Task: estimate the HSE06 result for alpha-CsHF2 (I4/mcm).
Answer: computed band gap 8.67 eV

Task: estimate the VASP (PBEsol) result for AlP–InP alloy (47% InP) doped with Mg to 10^16.9 cm⁻³, grown at 720 °C, anion share 0.5 and a hydrogen partial pressure of 10^−1 bar, with a post-growth anneal at 550 °C.
Answer: log10 of the holes per cm³ 16.88, acceptor level 0.0587 eV and supersaturation -0.316 eV

Q: What does our DFT code (PBEsol) give for Si: the Si(001) surface with 1 N and 3 H added, structure 5633ed?
A: The energy from the start is -1.29 eV.

As measured, UPt2Si2 (P4/nmm) has a volume of 17.07 Å³/atom (diffraction).
Task: estimate the r2SCAN result for tetragonal UPt2Si2 (#129).
Answer: volume 17.5 Å³/atom

Q: What does VASP (PBE, initial state) give for the HO-Si-NH-Si-H dimer configuration?
A: The Si 2p shift of the right atom is 0.26 eV.

Q: What does r2SCAN give for interstitial H in Sr2Pt (Pnma)?
A: The binding energy of one added H atom is 0.44 eV, the volume that one added H atom takes up is 4.1 Å³ and the change of the cell's net moment with one H atom added is 0.00 μB.

Task: estimate the BEEF-vdW result for H at an interstitial site in hexagonal La2TbAl6 (#191) (remark: 4f moments left out).
Answer: binding energy of one added H atom 0.29 eV, volume that one added H atom takes up -0.5 Å³ and change of the cell's net moment with one H atom added 0.00 μB

Task: estimate the r2SCAN result for LiAlGe (P4/nmm).
Answer: formation energy -0.27 eV/atom

Q: What does r2SCAN+rVV10 give for the (211) surface of Ba2PdBi (Fm-3m)?
A: The work function is 2.74 eV.

Task: estimate the r2SCAN result for H at an interstitial site in rhombohedral Sr2LaCu4 (#166).
Answer: binding energy of one added H atom 0.56 eV, volume that one added H atom takes up -5.5 Å³ and change of the cell's net moment with one H atom added 0.00 μB

Task: estimate the RPBE result for the rhombohedral Y2Mg2Nb3B12 (0001) surface (#166) (remark: on (0001), nearest to Mg).
Answer: barrier to splitting gaseous H2 in RPBE 0.79 eV, transition-state energy for splitting H2 in RPBE 0.79 eV and energy of H2's fragments side by side in RPBE -0.59 eV

Task: estimate the PBE-D3(BJ) result for STF-type SiO2 at 309 K and 1.5 bar.
Answer: energy above the quartz form 10.8 kJ/mol per T

Task: estimate the r2SCAN result for triclinic Hf8Ge13Te3 (#2).
Answer: net magnetic moment 0.00 μB/atom

Q: What does r2SCAN give for the (0001) surface of Nd2BeTiO6 (R-3) (another cut) (remark: may be polar)?
A: The surface energy is 1.56 J/m2.

Q: What does r2SCAN give for cubic ZnSnF4 (#198)?
A: The formation energy is -2.43 eV/atom.

Task: estimate the r2SCAN+rVV10 result for tetragonal PbThSi2O8 (#119).
Answer: density 6.82 g/cm³, energy above competing phases 101 meV/atom and cohesive energy 6.24 eV/atom

Q: What does DD-r2SCANH with spin-orbit coupling give for monoclinic CsSbO2 (#15)?
A: The computed band gap is 4.61 eV.

Measurements on Sr2CaTeO6 (P21/c) find a volume of 13.91 Å³/atom (diffraction).
Q: What does r2SCAN give for Sr2CaTeO6 (I4/m)?
A: The volume is 13.9 Å³/atom.

Q: What does r2SCAN+rVV10 give for the orthorhombic SrOsO5 (111) surface (#57)?
A: The semilocal ionisation energy is 7.05 eV and the semilocal electron affinity is 5.52 eV.

Q: What does VASP (PBEsol) give for Cu2O:Li (N_Li = 10^15.1 cm⁻³, T_growth = 700 °C, anion share = 1)?
A: The acceptor level is 0.145 eV.

Q: What does r2SCAN give for tetragonal CaIrSi3 (#107)?
A: The density is 6.08 g/cm³, the energy above competing phases is -13 meV/atom, the cohesive energy is 5.31 eV/atom and the states at Fermi level is 0.37 per eV per atom.

Q: What does r2SCAN give for tetragonal CaLa4H14 (#87)?
A: The computed least direct gap is 2.63 eV.

Task: estimate the RPBE result for the monoclinic Co2Ni3Zn4 (001) surface (#10).
Answer: adsorption energy of H by RPBE -0.42 eV

Task: estimate the DFT code (r2SCAN) result for cadmium-doped InSe containing 20 mol% GaSe, with a dopant concentration of 10^15 cm⁻³, grown at 325 °C and anion share 1.
Answer: log10 of the holes per cm³ 15.00, acceptor level 0.0719 eV and supersaturation -0.0202 eV